1. hexagonal SnZnS2 in P6_3mc: r2SCAN+rVV10 lattice constant a 3.802 Å, unit-cell parameter c 14.89 Å, crystallographic density Dx 4.424 g/cc, average nearest-neighbor distance 2.424 Å
2. cubic magnesium hexafluorozirconate: r²SCAN lattice constant a 7.980 Å, crystallographic density Dx 3.000 g/cc, average nearest-neighbor distance 1.982 Å
3. orthorhombic ZrSc2Pt3Pd3In3 in Imm2, +2% isotropic strain within the (100) plane: r²SCAN lattice constant a 4.547 Å, b-axis length 14.20 Å, unit-cell parameter c 6.683 Å, crystallographic density Dx 11.01 g/cc, average nearest-neighbor distance 2.815 Å, shortest center-to-vertex distance in the Pt coordination polyhedron 2.796 Å
4. trigonal Sr3Ga3Ge2SbO14 in P321: r²SCAN lattice constant a 8.380 Å, unit-cell parameter c 5.130 Å, crystallographic density Dx 5.125 g/cc, average nearest-neighbor distance 1.893 Å, shortest center-to-vertex distance in the Ga coordination polyhedron 1.834 Å, maximum distance from Ga to its first-shell neighbors 1.868 Å
5. C54 TiGe2 in Fddd, -1% biaxial strain in the (100) plane: r²SCAN lattice constant a 5.067 Å, b-axis length 8.539 Å, unit-cell parameter c 8.645 Å, crystallographic density Dx 6.859 g/cc, average nearest-neighbor distance 2.598 Å, shortest center-to-vertex distance in the Ti coordination polyhedron 2.598 Å [observed: TiGe2 (Fddd): a = 8.618, b = 5.037, c = 8.796 Å (powder XRD, on the paper's own axes); unstrained TiGe2 (TiSi2 type, Fddd): density 6.69 g/cm³ (X-ray)]
6. tetragonal Si7C in I-42m, at 2.5 GPa: r²SCAN lattice constant a 5.138 Å, unit-cell parameter c 10.17 Å, crystallographic density Dx 2.579 g/cc, average nearest-neighbor distance 2.081 Å, shortest center-to-vertex distance in the Si coordination polyhedron 1.933 Å, maximum distance from Si to its first-shell neighbors 2.380 Å
7. Ruddlesden-Popper Ba2SnO4 in I4/mmm, +0.5% uniaxial strain along [001]: HSE06 lattice constant a 4.149 Å, unit-cell parameter c 13.33 Å, crystallographic density Dx 6.622 g/cc, average nearest-neighbor distance 2.236 Å, shortest center-to-vertex distance in the O coordination polyhedron 2.066 Å, maximum distance from O to its first-shell neighbors 2.074 Å [observed: Ba2SnO4 (I4/mmm): density 6.4 g/cm³ (nanostructure, experimental, nanocrystalline powder, hydrostatic in toluene); unstrained Ba2SnO4 (K2MgF4 type, I4/mmm): a = 4.14, c = 13.295 Å]
8. SO2Cl2 in Fdd2, at 6 GPa: r2SCAN+D3(BJ) lattice constant a 9.188 Å, b-axis length 12.95 Å, unit-cell parameter c 5.551 Å, crystallographic density Dx 2.716 g/cc, average nearest-neighbor distance 1.644 Å, shortest center-to-vertex distance in the Cl coordination polyhedron 1.981 Å
9. triclinic Si2Sb2TeSe5 in P1, at 2 GPa: r2SCAN+D3(BJ) lattice constant a 6.677 Å, b-axis length 6.721 Å, unit-cell parameter c 7.638 Å, crystallographic density Dx 5.306 g/cc, average nearest-neighbor distance 2.418 Å, shortest center-to-vertex distance in the Sb coordination polyhedron 2.863 Å
10. tetragonal ordered Sn0.5Ge0.5S2 in I-4: HSE06 lattice constant a 5.893 Å, unit-cell parameter c 9.376 Å, crystallographic density Dx 3.260 g/cc, average nearest-neighbor distance 2.252 Å, shortest center-to-vertex distance in the S coordination polyhedron 2.220 Å, maximum distance from S to its first-shell neighbors 2.411 Å
11. tetragonal Mg2AuGaSe4 in I-42m, at 4 GPa: HSE06 lattice constant a 5.858 Å, unit-cell parameter c 11.14 Å, crystallographic density Dx 5.481 g/cc, average nearest-neighbor distance 2.439 Å, shortest center-to-vertex distance in the Mg coordination polyhedron 2.512 Å, maximum distance from Mg to its first-shell neighbors 2.512 Å
12. trigonal InSnSb in P3m1, uniaxial [0001] strain of +0.75%: r²SCAN lattice constant a 4.326 Å, unit-cell parameter c 5.484 Å, crystallographic density Dx 6.638 g/cc, average nearest-neighbor distance 3.023 Å, shortest center-to-vertex distance in the Sn coordination polyhedron 2.977 Å, maximum distance from Sn to its first-shell neighbors 3.201 Å